DFT results

Pb2SeTe (space group R-3m) was studied in PBEsol, where its calculated VBM–CBM gap equals 0.41 eV. As measured, PbSe0.5Te0.5 (alloy, Fm-3m) has a band gap of 0.3 eV (300 K, optical gap).
Within PBEsol, AlInAsSb (space group Pmm2) (+1.2% uniaxial strain parallel to [001]) (remark: doubtful: the gap is so narrow that the bands may be crossed or inverted) is found to have a calculated VBM–CBM gap of 0.12 eV.
Within LDA, HfAl2PbO6 (space group P4/mmm) (remark: doubtful) is found to have a hole effective mass mh* harmonically averaged over directions of 0.461 mₑ.
Within PBEsol, Sn2GeSiO8 (space group I-4) (-0.8% equibiaxial strain in (110)) is found to have a calculated VBM–CBM gap of 1.65 eV.